Computed values

Within PBE+D3, L21 Ni₂TaAl is found to have a cell volume per atom of 13 Å^3/atom. Within DFT-LDA, Rb₂AgVS₄ (Fddd) is found to have a cell volume per atom of 25 Å^3/atom. Experimentally, Rb2AgVS4 (Fddd) has a volume of 28.16 Å³/atom (diffraction). cubic LiI was studied in rVV10, where its cell volume per atom equals 27 Å^3/atom. In experiments on LiI (Fm-3m), the volume is 27.00 Å³/atom (diffraction). Within r2SCAN+rVV10, hcp Cd is found to have a cell volume per atom of 21 Å^3/atom. Experimentally, it has a volume of 21.59 Å³/atom (diffraction). Within HSE06+D3, Bi₂Ge₃O₉ (P6₃/m) is found to have a cell volume per atom of 15 Å^3/atom. Experiment gives it a volume of 14.86 Å³/atom (diffraction). Within optB86b-vdW, paraelectric SbSI is found to have a cell volume per atom of 30 Å^3/atom. In the lab, it shows a volume of 29.73 Å³/atom (diffraction). TlHgCl₃ (Pnma) was studied in HSEsol, where its cell volume per atom equals 28 Å^3/atom. Within AM05, beta-Mg₂Si is found to have a cell volume per atom of 21 Å^3/atom. Experiment gives Mg2Si (Fm-3m) a volume of 21.22 Å³/atom (diffraction). cubic V₃Si was studied in vdW-DF2, where its cell volume per atom equals 14 Å^3/atom. In the lab, it shows a volume of 13.03 Å³/atom (diffraction). beta-K2SO4-type Tl₂SeO₄ was studied in AM05 (remark: it relaxed far from the starting structure), where its cell volume per atom equals 20 Å^3/atom. When it is measured, the volume is 18.84 Å³/atom (291 K, diffraction). Within MS2, ThOS (P4/nmm) is found to have a cell volume per atom of 18 Å^3/atom. Measurements on it find a volume of 17.62 Å³/atom (100 K, diffraction). Within vdW-DF2, Ga₄SnSe₇ (Pc) is found to have a cell volume per atom of 30 Å^3/atom. In experiments on Ga4SnSe7 (Pc), the volume is 26.25 Å³/atom (293 K, diffraction). Within revPBE+D3, A15 V₃Ga (Pm3̄n) is found to have a cell volume per atom of 13 Å^3/atom. Within BEEF-vdW, defect chalcopyrite HgGa₂Se₄ (I4̄) is found to have a cell volume per atom of 28 Å^3/atom. ZrCl₄ (P2/c) was studied in MACE-MPA-0 (a learned potential that was trained on PBE), at its own relaxed structure and not DFT's, where its cell volume per atom equals 36 Å^3/atom. Experiment gives it a volume of 27.82 Å³/atom (diffraction). spinel CdCr₂Se₄ (Fd3̄m) was studied in DFT (PBE), where its cell volume per atom equals 23 Å^3/atom. As measured, it has a volume of 22.07 Å³/atom (diffraction).